Calculated properties

formula  symmetry  case  functional  remark  result  experiment
tetragonal HfO8Si2Zr  I-4m2  -0.8% biaxial strain in the (001) plane  DFT-PBE  doubtful  directionally averaged hole effective mass (harmonic mean) 2.268 m0  -
ZrTiO4  P-4m2  at 4 GPa  mBJ  doubtful  directionally averaged hole effective mass (harmonic mean) 1.401 m0  -
monoclinic O6Si2Ti  C2  -3% biaxial strain in the (001) plane  WC  -  directionally averaged hole effective mass (harmonic mean) 2.690 m0  -
orthorhombic O8SiZr3  Amm2  -  SCAN  doubtful  directionally averaged hole effective mass (harmonic mean) 3.290 m0  -
CaMg2Bi2  P-3m1  +1.5% uniaxial strain along [0001]  DFT (LDA)  -  directionally averaged hole effective mass (harmonic mean) 0.122 m0; E(ε) − E(0) 1.097 meV atom⁻¹; uniaxial stress (+ tensile, − compressive) 0.879 GPa  unstrained CaMg2Bi2 (P-3m1): hole mass 0.46 m_e (single crystal, density-of-states mass from room-temperature Seebeck and Hall data)
trigonal AlN2Y  P3m1  -  LAK  -  directionally averaged hole effective mass (harmonic mean) 1.764 m0  -
ZnGa2Se4  I-4  on the lattice of CdGa2Se4  PBE+U  -  directionally averaged hole effective mass (harmonic mean) 0.356 m0  -
HfNiSi  F-43m  -  WC  -  directionally averaged hole effective mass (harmonic mean) 0.716 m0  -
monoclinic aluminum niobate  P2/c  -  PW91  doubtful  directionally averaged hole effective mass (harmonic mean) 2.285 m0  -
hexagonal CaLiP  P-62m  -  DFT-PBEsol  -  directionally averaged hole effective mass (harmonic mean) 0.314 m0  -
SnSSe  P3m1  -0.8% biaxial strain in the (0001) plane  PBEsol+D3  doubtful: the gap is so narrow that the bands may be inverted  directionally averaged hole effective mass (harmonic mean) 0.564 m0  -
tetragonal STeZn2  P-4m2  -1.5% biaxial strain in the (110) plane  rev-vdW-DF2  -  directionally averaged hole effective mass (harmonic mean) 0.205 m0; E(ε) − E(0) 2.894 meV atom⁻¹; ⟨σ∥⟩ (tension positive) -1.080 GPa  -
orthorhombic C4Si3Sn  Amm2  -0.8% uniaxial strain along [100]  DFT-PBE  -  directionally averaged hole effective mass (harmonic mean) 0.468 m0  -
CsH2SbO4  P21  -2.25% biaxial strain in the (001) plane, other dimensions held  PBE+D3  doubtful  directionally averaged hole effective mass (harmonic mean) 7.511 m0  -
monoclinic Ga3InO6  Cm  -  DFT (LDA)  doubtful  directionally averaged hole effective mass (harmonic mean) 3.201 m0  -
rhombohedral AlInMgO4  R3m  -1.2% uniaxial strain along [0001]  DFT-PBEsol  -  directionally averaged hole effective mass (harmonic mean) 2.671 m0; E(ε) − E(0) 1.094 meV atom⁻¹; uniaxial stress (+ tensile, − compressive) -2.425 GPa  -
Hf2TiS6  P-3m1  +1.6% biaxial strain in the (0001) plane  PBE+D3(BJ)  doubtful: the gap is so narrow that the bands may be inverted  directionally averaged hole effective mass (harmonic mean) 0.605 m0  -
Y3O4Cl  P4/mmm  -  DFT-PBE  -  directionally averaged hole effective mass (harmonic mean) 1.148 m0  -
tetragonal O6SnSr2Zr  I4/m  +0.75% biaxial strain in the (001) plane  DFT-PBEsol  doubtful  directionally averaged hole effective mass (harmonic mean) 2.259 m0  -
Mn2YNbO6  Cc  -  DFT-PBE  doubtful  directionally averaged hole effective mass (harmonic mean) 4.135 m0  -
tetragonal MgO2Sn  P4mm  -  SCAN  doubtful  directionally averaged hole effective mass (harmonic mean) 1.611 m0  -
trigonal MgTe2Zn  P3m1  +1.2% biaxial strain in the (0001) plane  DFT-PBEsol  -  directionally averaged hole effective mass (harmonic mean) 0.297 m0; E(ε) − E(0) 1.697 meV atom⁻¹; ⟨σ∥⟩ (tension positive) 0.940 GPa  -
Y2Cl3  C2/m  +2.4% biaxial strain in the (001) plane  DFT-PBE  doubtful  directionally averaged hole effective mass (harmonic mean) 3.036 m0  -
Ba2PbWO6  I4/m  -  DFT-r2SCAN  -  directionally averaged hole effective mass (harmonic mean) 0.412 m0  -
monoclinic GaN4Sc2Y  Cm  on the lattice of YSc2InN4  DFT-PBEsol  -  directionally averaged hole effective mass (harmonic mean) 0.642 m0  -
bazirite (barium zirconium silicate)  -  -  DFT-PBE  -  directionally averaged hole effective mass (harmonic mean) 2.574 m0  -
monoclinic Al2N5Sc3  C2/m  -1.5% biaxial strain in the (100) plane  DFT-PBEsol  doubtful: the gap is so narrow that the bands may be inverted  directionally averaged hole effective mass (harmonic mean) 0.409 m0  -
monoclinic Ag3Cu5O4  C2  -  DFT-PBEsol  -  directionally averaged hole effective mass (harmonic mean) 0.435 m0  -
orthorhombic AgBiK2  Cmcm  +1.5% uniaxial strain along [100], other dimensions held  GLLB-SC  doubtful  directionally averaged hole effective mass (harmonic mean) 1.694 m0  -
InGa2AlO6  R3  +1% uniaxial strain along [1-100]  DFT-r2SCAN  doubtful  directionally averaged hole effective mass (harmonic mean) 2.597 m0  -
CsLaCl4  R-3m  -  DFT-PBEsol  doubtful  directionally averaged hole effective mass (harmonic mean) 2.641 m0  -
tausonite (strontium titanate)  -  +1.5% biaxial strain in the (001) plane  DFT (LDA)  doubtful  directionally averaged hole effective mass (harmonic mean) 1.121 m0  -